PET-MAD-S 1.6 (machine-learned potential) predicts that InGaAs2 (space group Pmm2) has a volume of 21 Å³/atom. DFT (PBEsol) predicts that Cd2SnSiN4 (space group I-4) has an incompressibility of 155 GPa. SevenNet-l3i5 (machine-learned potential) predicts that Rh2In2Sn (space group P-3m1) (+1.5% (0001) biaxial strain) has a volume of 20 Å³/atom. GFN1-xTB (tight binding) gives 1T-TiS2 (applied [1-100]–[11-20] shear of +3.6%) a computed bandgap of 0.0 eV. As measured, unstrained TiS2 (1T, P-3m1) has a band gap of 0.17 eV. PET-OMAD-S (machine-learned potential) predicts that Cs2SnCl4I2 (space group I4/mmm) has a ΔEf of -1.4 eV/atom. hybrid DFT (HSE06) predicts that KBi2NbO6 (space group C2/m) has a mass per unit volume of 6.583 g/cm³, an average distance from each atom to its closest neighbor of 2.077 Å, a unit-cell parameter a of 12.71 Å, a b of 5.636 Å, a conventional unit-cell parameter β of 108.2 degrees and a mean first-shell distance ⟨R⟩ for the Bi site of 2.503 Å. MACE-MPA-0 (machine-learned potential) predicts that Ti7TaC4 (space group R3m) has an incompressibility of 152 GPa. DFT (r2SCAN) gives Li3Cl2At (space group Imm2) (+2.4% biaxial strain in the (001) plane) a lowest optical phonon frequency at Γ (imaginary shown as negative) of 64.58 1/cm, an orientationally averaged electronic relative permittivity εr,∞ of 2.919 and a long-wavelength index of refraction (isotropic average) of 1.709. mBJ predicts that open-framework Si (Si24) (space group Cmcm) (+1% biaxial strain in the (010) plane, other dimensions held) has a computed direct band gap of 1.219 eV. Experiment gives unstrained Si (Cmcm) a smallest direct gap of 1.39 eV (powder, optical absorption edge). DFT (PBEsol) gives La2CuZnSi2 (space group P-6m2) an incompressibility of 85 GPa. mTASK gives Re2SSeTe2 (space group P3m1) (remark: doubtful) a magnetization M of 0.3 μB per atom. hybrid DFT (HSE06) predicts that Zn2TiO4 (space group Imma) (on the lattice of Zn2HfO4) has a computed bandgap of 3.4 eV. Experiment gives unstrained Zn2TiO4 (cubic inverse spinel, Fd-3m) an optical gap of 3.56 eV (direct Tauc plot, phase assigned within multiphase powder, diffuse reflectance Tauc plot). PET-MAD-S 1.6 (machine-learned potential) gives bcc Ta (applied [110]–[001] shear of +6.75%) a strain energy per atom of 12.36 meV/atom and a shear stress component of 3.455 GPa. PET-OMat-S (machine-learned potential) predicts that Cr2Mn3Al (space group P4/mmm) (at 20 GPa) (remark: without LO-TO splitting) has a top zone-centre optical mode of 436 1/cm. DFT (r2SCAN) predicts that paramontroseite VO2 (+1% (001) biaxial strain) has a volume of 11 Å³/atom. In the lab, unstrained VO2 (Pnma) shows a volume of 11.21 Å³/atom (diffraction). r²SCAN+rVV10 gives FeC2N2S2 (space group C2/m) (uniaxial [100] strain of +1.5%, laterally clamped) (remark: not the ground state) a largest local magnetic moment (spin contribution) of 3.404 Bohr magnetons, a strain energy per atom of 1.541 meV/atom and a longitudinal stress in uniaxial tension (+) or compression (−) of 2.002 GPa. Measurements on unstrained FeC2N2S2 (C2/m) find an ordered moment of 4.95 μB (for Fe, 10 K, neutron powder diffraction).